Calculated properties

Calculations on cubic perovskite PbTiO3 with GGA-PBE yield a volume per atom of 13 Å^3/atom. In experiments on PbTiO3 (P4mm), the volume is 12.66 Å³/atom (90 K, diffraction).
Calculations on Pt1 S4 Sn1 in P3m1, No. 156 (+1.6% biaxial strain in the (0001) plane) with r2SCAN+D3(BJ) yield a volume per atom of 21 Å^3/atom.
With AM05, we obtain for O6 Re1 W1 in P4/mmm, No. 123 a volume per atom of 14 Å^3/atom.
With SevenNet-l3i5 (machine-learned potential), we obtain for Ba1 O6 Sc2 Sn1 in R32, No. 155 a volume per atom of 14 Å^3/atom.
Calculations on Ti2AlC MAX phase with GGA-PBEsol yield a volume per atom of 14 Å^3/atom.
With EAM (force field), we obtain for Al4 Pt2 W3 in C222, No. 21 (remark: doubtful: it relaxed to a cell whose proportions differ from the given one's by over 8%) a volume per atom of 17 Å^3/atom.
Calculations on Al1 As1 B2 P2 in P3m1, No. 156 with GGA-PBE yield a volume per atom of 15 Å^3/atom.
With r²SCAN, we obtain for Sr2Ti2Bi2OF2 in I4/mmm a volume per atom of 20 Å^3/atom.
Calculations on Mn1 Te1 in Fm-3m, No. 225 with LDA (remark: not the ground state) yield a volume per atom of 22 Å^3/atom. In the lab, Mn1 Te1 (P63/mmc) shows a volume of 25.25 Å³/atom (diffraction).
Calculations on Al2 Lu1 O6 Sc1 in I-42m, No. 121 with MACE-MPA-0 (machine-learned potential) yield a volume per atom of 10 Å^3/atom.
With MACE-MPA-0 (machine-learned potential), we obtain for Ge1 O3 Sr1 in R32, No. 155 (at 20 GPa) a volume per atom of 12 Å^3/atom. Measurements on Ge1 O3 Sr1 (C2/c) at ambient pressure find a volume of 15.91 Å³/atom (293 K, diffraction).
Calculations on Ba3Ge2 in P43212 with GGA-PBEsol yield a volume per atom of 33 Å^3/atom.
With revTPSS, we obtain for CsCl-type IrAl (at 1.5 GPa) a volume per atom of 13 Å^3/atom.
With r2SCAN+rVV10, we obtain for PbSeO3 in P21/m a volume per atom of 16 Å^3/atom. In experiments on it, the volume is 16.00 Å³/atom (diffraction).
With PET-OMat-S (machine-learned potential), we obtain for chalcopyrite CdSnAs2 a volume per atom of 30 Å^3/atom.
Calculations on Ag1 Bi1 O2 in P63/mmc, No. 194 with GGA-PBE yield a volume per atom of 19 Å^3/atom.